Calculated properties

Cd7Al (Fm-3m, #225) | mBEEF | volume per atom 21.2 Å³/atom
VW2Si6 (Immm, #71), under 12 GPa pressure | PET-OMAD-S (machine-learned potential) | volume per atom 12.4 Å³/atom
NiCo3Al4 (P4/mmm) | MS-B86bl | volume per atom 11.5 Å³/atom
TiSnS2Se2 (Cm) | HSE06+D3(BJ) | volume per atom 21.6 Å³/atom
RbMgCrI6 (P312, #149) | HSE06 | volume per atom 43.2 Å³/atom
PtCu3 (Pmm2, #25), uniaxial strain ∥ [010]: -2% | PBEsol | volume per atom 12.4 Å³/atom
PbSbF5 (Cc, #9) | rev-vdW-DF2 | volume per atom 15.8 Å³/atom
CoCrF6 (R-3, #148) | r2SCAN | volume per atom 11.5 Å³/atom
RbTlLi2Cd2Te4 (C222, #21) | MACE-MPA-0 (machine-learned potential) | volume per atom 33.4 Å³/atom
PbSn2Cd2Te5 (I4mm, #107) | r2SCAN | volume per atom 31.2 Å³/atom
B8 BaO | PBEsol | volume per atom 19.9 Å³/atom
GeF4 (I-43m, #217) | rev-vdW-DF2 (remark: doubtful: two programs disagree under rev-vdW-DF2) | volume per atom 15.8 Å³/atom; vs experiment: volume 16.50 Å³/atom (diffraction)
monoclinic Ag2CO3, uniaxial strain ∥ [100]: -1.5% | r2SCAN | volume per atom 12.4 Å³/atom; vs experiment: unstrained Ag2CO3 (P21/m): volume 12.57 Å³/atom (diffraction)
TiSiC2 (P6_3mc, #186) | PBEsol | volume per atom 11.6 Å³/atom
MoCo4Al5 (P4/mmm), -2.4% biaxial strain in the (001) plane | optPBE-vdW | volume per atom 12.3 Å³/atom
CoSn8 (P-62m) | r2SCAN | volume per atom 25.2 Å³/atom
C22H10Cl4N2 (P-1), at 1.5 GPa | rVV10 | volume per atom 11.1 Å³/atom; vs experiment: C22H10Cl4N2 (P-1) at ambient pressure: volume 12.57 Å³/atom (174 K, diffraction)
SrPt2SnGe (P4/nmm, #129) | r2SCAN | volume per atom 21.2 Å³/atom
Cs3Rb2CuSbAs (R3m, #160) | HSE06 | volume per atom 40.4 Å³/atom
Ga2SbAs (P-6m2, #187) | r2SCAN | volume per atom 21.6 Å³/atom
ZrTa3Pt2Ge4 (Cm, #8) | PET-OMAD-S (machine-learned potential) | volume per atom 16.5 Å³/atom
ZnY2Pd3 (P4/mmm) | OFR2 | volume per atom 18.6 Å³/atom
Al2B2P3Sb (P3m1, #156) | PET-OMAD-S (machine-learned potential) | volume per atom 16.6 Å³/atom
SrZrO3 (Cmcm, #63), under 2.5 GPa pressure | r2SCAN | volume per atom 13.8 Å³/atom; vs experiment: SrZrO3 (Pnma) at ambient pressure: volume 13.79 Å³/atom (diffraction)